Computed values

| formula | space group | system | method | remark | result | expt. |
|---|---|---|---|---|---|---|
| ordered MgSe0.8Te0.2 | I-4m2 | - | PBE | - | energy of formation -1.17 eV per atom | - |
| zinc metasilicate | R32 | - | PBEsol | - | bulk modulus 231 GPa | ZnSiO3 (clinopyroxene P21/c): bulk modulus = 68 GPa (high-pressure phase) |
| NiCu2Ag | P4/mmm | - | PBE | without LO-TO splitting | top optical phonon 227 cm⁻¹ | - |
| ordered Zr0.25Ti0.75Si | Pm | - | PBEsol | - | volume 15.3 Å³ per atom | - |
| HfWSiC | Pmmm | - | PET-OMAD-S (machine-learned potential) | - | bulk modulus 194 GPa | - |
| IrNi2Cu2Al5 | Cm | - | PET-OMat-S (machine-learned potential) | - | lowest optical phonon at the zone centre (negative if imaginary) 95.39 cm⁻¹ | - |
| PdNiGeSi | Pmc21 | +1% biaxial strain in the (001) plane | PET-MAD-S 1.6 (machine-learned potential) | - | volume 14.2 Å³ per atom | - |
| Hf2SnO6 | P-3m1 | pressurized to 10 GPa | PET-MAD-S 1.6+D3(BJ) (machine-learned potential) | - | volume 10.3 Å³ per atom | - |
| Ca3Cu2O4Cl2 | I4/mmm | +2.4% axial strain in the [001] direction | PBEsol | - | density of states within about 0.4 eV of the Fermi level 0.140 states/eV per atom; energy relative to the unstrained cell 1.133 meV/atom; uniaxial stress, positive in tension 0.932 GPa | - |
| ScTe2Sb3Se | R3m | -1% biaxial strain in the (10-10) plane | LDA | doubtful | density of states within about 0.2 eV of the Fermi level 0.159 states/eV per atom | - |
| sodium yttrium sulfide | R-3m | - | r²SCAN | - | volume 22.6 Å³ per atom | volume = 22.49 Å³/atom (302 K, diffraction) |
| Ag3AuCu2Sn2 | Amm2 | - | LAK | - | density of states within about 0.2 eV of the Fermi level 0.277 states/eV per atom | - |